Task: estimate the LDA+U result for INdO (space group P4/nmm, tetragonal) (in the NdOAt lattice).
Answer: density of states within about 0.2 eV of the Fermi level 1.254 states/eV per atom, spin polarisation near the Fermi level 99.94 % and largest spin moment on one atom 2.941 μB

Task: estimate the PBEsol+SOC result for Ba2RhSe6Sr (space group Fm-3m, cubic).
Answer: density of states within about 0.2 eV of the Fermi level 1.237 states/eV per atom and largest spin moment on one atom 0.046 μB

Task: estimate the HSE06 hybrid DFT result for UCuSn (space group P63/mmc) (+2% biaxial strain in the (0001) plane).
Answer: density of states within about 0.2 eV of the Fermi level 0.511 states/eV per atom, spin polarisation near the Fermi level 5.71 % and largest spin moment on one atom 2.391 μB

Task: estimate the HSEsol result for Al2CIn (space group P63/mmc, hexagonal).
Answer: density of states within about 0.2 eV of the Fermi level 0.116 states/eV per atom

Q: What does DFT (PBEsol) give for OZr3 (space group P6322, hexagonal) ((0001) biaxial strain, ε = +1%)?
A: The density of states within about 0.2 eV of the Fermi level is 0.699 states/eV per atom, the energy relative to the unstrained cell is 2.647 meV/atom and the mean in-plane stress, positive in tension is 2.490 GPa.

Q: What does DFT (PBEsol) give for Al3Co4Ge (space group Pmmm, orthorhombic) (-3% strain along [001], no Poisson relaxation)?
A: The density of states within about 0.2 eV of the Fermi level is 0.567 states/eV per atom, the spin polarisation near the Fermi level is 36.05 %, the largest spin moment on one atom is 0.370 μB, the magnetocrystalline anisotropy (positive for an easy axis) is 0.000 meV/atom, the magnetocrystalline anisotropy per volume (positive for an easy axis) is 0.004 MJ/m³ and the orbital moment of the most magnetic element is 0.013 μB.

Q: What does LAK give for AlCZr3 (space group Pm-3m, cubic) ((001) biaxial strain, ε = +0.5%)?
A: The density of states within about 0.2 eV of the Fermi level is 0.411 states/eV per atom.

Task: estimate the r2SCAN meta-GGA result for CoNi3Si4 (space group R3, rhombohedral) ((11-20) biaxial strain, ε = +1%).
Answer: density of states within about 0.2 eV of the Fermi level 0.247 states/eV per atom, energy relative to the unstrained cell 2.312 meV/atom and mean in-plane stress, positive in tension 3.276 GPa

Q: What does r2SCAN+D3(BJ) give for 2H-TaS2 (space group P63/mmc) (+2.4% uniaxial strain along [1-100])?
A: The density of states within about 0.2 eV of the Fermi level is 0.774 states/eV per atom, the energy relative to the unstrained cell is 6.502 meV/atom and the uniaxial stress, positive in tension is 4.372 GPa.

Q: What does r2SCAN meta-GGA give for Mn3Sn (space group P63/mmc)?
A: The density of states within about 0.2 eV of the Fermi level is 0.800 states/eV per atom, the spin polarisation near the Fermi level is -51.90 % and the largest spin moment on one atom is 3.770 μB.
Experiment gives Mn3Sn (P63/mmc) an ordered moment of 3 μB (for Mn, by neutron diffraction).

Q: What does DFT (PBEsol) give for Ga3BP2Sb2 (space group Cm) (remark: doubtful: it relaxed to a cell whose proportions differ from the given one's by over 8%)?
A: The density of states within about 0.2 eV of the Fermi level is 0.092 states/eV per atom.

Task: estimate the rev-vdW-DF2 result for VHf2SSe5 (space group Cm) (on the lattice of VPt2SSe5).
Answer: density of states within about 0.2 eV of the Fermi level 0.499 states/eV per atom, spin polarisation near the Fermi level 83.40 % and largest spin moment on one atom 1.176 μB

Q: What does LDA (VWN) give for FeMnPdRh (space group I-4m2, tetragonal) (at 3 gigapascals)?
A: The density of states within about 0.2 eV of the Fermi level is 0.879 states/eV per atom, the mean Fermi velocity is 2.763 10⁵ m/s and the largest spin moment on one atom is 3.042 μB.

Task: estimate the DFT-LDA result for In2Pt5Sc (space group I4/mmm, tetragonal) ((001)-plane biaxial strain: +1.5%, cell clamped out of plane).
Answer: density of states within about 0.2 eV of the Fermi level 0.277 states/eV per atom

Task: estimate the r2SCAN meta-GGA result for MgCo6GaC2 (space group Fm-3m) (spins alternating (111) planes).
Answer: density of states within about 0.2 eV of the Fermi level 0.427 states/eV per atom, spin polarisation near the Fermi level -0.26 %, largest spin moment on one atom 0.879 μB and energy relative to the ferromagnetic start 24.11 meV per Co atom

Task: estimate the r2SCAN meta-GGA result for RhSc5Zn4 (space group P4/mmm, tetragonal).
Answer: density of states within about 0.2 eV of the Fermi level 0.717 states/eV per atom

Task: estimate the r2SCAN meta-GGA result for ordered La2Sn0.5Si0.5Ge2 (space group P4/m, tetragonal) (remark: doubtful).
Answer: density of states within about 0.2 eV of the Fermi level 0.426 states/eV per atom

Task: estimate the DFT (PBEsol) result for GaHf2Ni4Zn (space group P-3m1, trigonal) (+0.8% [1-100] uniaxial strain).
Answer: density of states within about 0.2 eV of the Fermi level 0.639 states/eV per atom, energy relative to the unstrained cell 0.398 meV/atom and uniaxial stress, positive in tension 1.333 GPa

Q: What does LAK give for AgAu4Sc5 (space group P4/mmm, tetragonal) (remark: doubtful)?
A: The density of states within about 0.2 eV of the Fermi level is 0.656 states/eV per atom.

Task: estimate the DFT (PBEsol) result for CHg2 (space group Fm-3m, cubic).
Answer: density of states within about 0.2 eV of the Fermi level 0.326 states/eV per atom and mean Fermi velocity 4.620 10⁵ m/s

Q: What does optPBE-vdW give for Na2O4ScTi (space group P2/m, monoclinic) (remark: doubtful)?
A: The density of states within about 0.2 eV of the Fermi level is 0.374 states/eV per atom.

Task: estimate the vdW-DF result for PbHg4S5 (space group I4/mmm) (on the lattice of PbCd4S5).
Answer: density of states within about 0.2 eV of the Fermi level 0.291 states/eV per atom

Q: What does LAK give for PdSc2Zr (space group P4/mmm, tetragonal) ((001) biaxial strain, ε = +1%) (remark: doubtful: the average over energy may be far from the value at the Fermi level itself, and can even change the other way)?
A: The density of states within about 0.2 eV of the Fermi level is 1.040 states/eV per atom.

Task: estimate the LAK result for BiVO3 (space group R3c) (on the lattice of BiNiO3).
Answer: density of states within about 0.2 eV of the Fermi level 0.570 states/eV per atom, spin polarisation near the Fermi level 100 % and largest spin moment on one atom 1.831 μB

Task: estimate the HSE06 hybrid DFT result for Ni2P2Sr (space group I4/mmm, tetragonal) ((110) biaxial strain, ε = -1.2%).
Answer: density of states within about 0.2 eV of the Fermi level 0.423 states/eV per atom, energy relative to the unstrained cell 1.691 meV/atom and mean in-plane stress, positive in tension -1.342 GPa

Q: What does r2SCAN meta-GGA give for Pd4Ag5 (space group Immm)?
A: The density of states within about 0.2 eV of the Fermi level is 0.369 states/eV per atom.

Task: estimate the HSE06 hybrid DFT result for Ba5Hg (space group C2/m, monoclinic).
Answer: density of states within about 0.2 eV of the Fermi level 1.076 states/eV per atom, shear modulus (Hill average) 7.10 GPa, Young's modulus (Hill average) 17.24 GPa, Poisson's ratio (Hill average) 0.214, longitudinal speed of sound in a polycrystal 2.114 km/s and transverse speed of sound in a polycrystal 1.275 km/s

Task: estimate the r2SCAN meta-GGA result for ordered Ge0.5Sn0.5TiC (space group I-4m2, tetragonal).
Answer: density of states within about 0.2 eV of the Fermi level 0.689 states/eV per atom

Task: estimate the r2SCAN meta-GGA result for A15 Cr3Ir (remark: doubtful: the average over energy may be far from the value at the Fermi level itself, and can even change the other way).
Answer: density of states within about 0.2 eV of the Fermi level 1.341 states/eV per atom

Task: estimate the SOGGA result for TaB (space group Cmcm) (+1% biaxial strain in the (001) plane, other dimensions held).
Answer: density of states within about 0.2 eV of the Fermi level 0.213 states/eV per atom, mean Fermi velocity 6.644 10⁵ m/s, energy relative to the unstrained cell 4.893 meV/atom and mean in-plane stress, positive in tension 7.089 GPa

Q: What does PBEsol+SOC give for GaMnNiRh (space group Pmmm, orthorhombic)?
A: The density of states within about 0.2 eV of the Fermi level is 0.410 states/eV per atom, the largest spin moment on one atom is 3.489 μB and the largest orbital moment on one atom, in size is 0.022 μB.

Task: estimate the r2SCAN meta-GGA result for Pd3Ni2 (space group C2/c) (spins ferromagnetic).
Answer: density of states within about 0.2 eV of the Fermi level 0.886 states/eV per atom, spin polarisation near the Fermi level -73.13 % and largest spin moment on one atom 1.057 μB